First-principles data

1. Ta2O5 (space group Pmm2), -3% biaxial strain in the (001) plane, other dimensions held: PET-OMAD-S+D3(BJ) (machine-learned potential) elastic strain energy 33.10 meV/atom, mean biaxial stress (tension positive) -15.23 GPa
2. Ge2C3 (space group R3m), -1.5% biaxial strain in the (0001) plane: r²SCAN+rVV10 average volume per atom 10.8 Å³/atom
3. ordered Mg0.25Zn0.75O (space group P3m1): MACE-MPA-0 (machine-learned potential) lowest q = 0 optical phonon frequency ν_opt (minus sign if imaginary) 73.13 cm⁻¹
4. PtCoO2 (space group R-3m), -2.25% biaxial strain in the (0001) plane: DFT (LDA) average vF 5.201 10⁵ m/s
5. MoCrN2 (space group Cm): DFT-PBE electronic DOS in a window of about ±0.4 eV centered on the Fermi energy 0.528 states/eV per atom
6. ordered PbSe0.5Te0.5 (space group Pmn21): DFT-HSE06 theoretical energy gap 0.89 eV [experimental value: PbSe0.5Te0.5 (alloy, Fm-3m): band gap = 0.3 eV (300 K, optical gap)]
7. CuAu-ordered Ga0.5Al0.5As, +1% biaxial strain in the (001) plane: HSE06@PBE theoretical energy gap 1.42 eV
8. V2FeAuO7 (space group C2): DFT-PBE d_min(V–first shell) 1.682 Å, d_max from V to its first coordination shell 1.805 Å
9. 1T-TiSe2 (space group P-3m1), +2% biaxial strain in the (0001) plane: DFT (LDA) (remark: without LO-TO splitting) top zone-centre optical mode 301 cm⁻¹
10. GeBi2Te4 (space group R-3m): DFT-PBE conduction-band effective mass 0.12 m₀
11. PbZnPSb (space group Pmm2): DFT-PBE ρ 6.074 g/cm^3, mean nearest-neighbour distance 2.560 Å, length of lattice vector a 4.331 Å, b-axis length 4.372 Å, length of lattice vector c 6.141 Å, average of the 4 shortest interatomic distances from the Pb site 2.800 Å
12. GaIn2As3 (space group I-4m2): HSEsol theoretical direct gap Eg,dir 0.518 eV
13. ordered Ta0.4Nb0.6C (space group C2/m): TPSS electronic DOS in a window of about ±0.2 eV centered on the Fermi energy 0.325 states/eV per atom
14. GaCrCa2O5 (space group Ima2): PBE+U maximum site-projected spin moment 2.880 Bohr magnetons
15. PbCaSe2 (space group R-3m): MACE-MPA-0 (machine-learned potential) C44 34.48 GPa, VRH Poisson's ratio 0.255, longitudinal acoustic velocity (polycrystalline average) 3.659 km/s, polycrystalline transverse sound velocity 2.099 km/s, θD from the mean sound velocity 227.2 K
16. rock-salt ScAs (space group Fm-3m), -2% biaxial strain in the (001) plane: DFT-PBE lowest q = 0 optical phonon frequency ν_opt (minus sign if imaginary) 222.9 cm⁻¹
17. Cs2AgBiCl6 double perovskite (space group Fm-3m), -3.6% biaxial strain in the (111) plane, other dimensions held: PW91 theoretical energy gap 1.60 eV [experimental value: unstrained Cs2AgBiCl6 (Fm-3m): optical gap = 2.61 eV (UV-vis absorption)]
18. Zn10Rh2Eu (space group Cmcm): PBE+U maximum site-projected spin moment 6.720 Bohr magnetons
19. Pt4S3Se3Te2 (space group Pm), +3% uniaxial strain along [100]: PBE+D3(BJ) length of lattice vector a 5.012 Å, b-axis length 3.749 Å, length of lattice vector c 13.01 Å, ρ 9.299 g/cm^3, mean nearest-neighbour distance 2.488 Å, d_min(Te–first shell) 2.637 Å
20. Mn4CAs2 (space group P-62m): DFT-PBE length of lattice vector a 9.694 Å, length of lattice vector c 3.142 Å
21. VWHf2O8 (space group Cmmm): PET-OMat-S (machine-learned potential) bulk modulus 207 GPa
22. In3Sc4N7 (space group C2/m): DFT-HSE06 theoretical energy gap 1.97 eV
23. BiKF6 (space group P42/mcm), at 4 GPa: DFT-PBEsol dilatation ΔV/V -12.85 %
24. Mn5NiSnGe (space group Amm2): DFT-PBE length of lattice vector a 4.208 Å, b-axis length 5.332 Å, length of lattice vector c 9.215 Å, ρ 8.428 g/cm^3, mean nearest-neighbour distance 2.506 Å, d_min(Ni–first shell) 2.519 Å
25. Heusler InNi2Ti: DFT-r2SCAN electronic DOS in a window of about ±0.2 eV centered on the Fermi energy 0.827 states/eV per atom, average vF 3.061 10⁵ m/s
26. Hf3SiO8 (space group C2/m): DFT-HSE06 theoretical energy gap 4.32 eV
27. GaSc5N6 (space group P-6m2): DFT (LDA) harmonic average of the effective mass of holes over crystal directions 0.316 m₀
28. HgSrPBr (space group Pmm2), -1% uniaxial strain along [001]: PET-OMAD-S+D3(BJ) (machine-learned potential) (remark: without LO-TO splitting) top zone-centre optical mode 344 cm⁻¹
29. AlGa2In2As5 (space group Cm), +1% uniaxial strain along [001]: GLLB-SC theoretical direct gap Eg,dir 0.673 eV
30. tetragonal TiPbO3 (space group P4mm), +0.5% biaxial strain in the (001) plane: GW (G0W0 from LDA) theoretical energy gap 3.48 eV
31. ReNbS4 (space group P-6m2): rev-vdW-DF2 average volume per atom 18.3 Å³/atom
32. Ni3Pt5 (space group Cmm2), +2% biaxial strain in the (100) plane: MACE-MPA-0 (machine-learned potential) average volume per atom 14.5 Å³/atom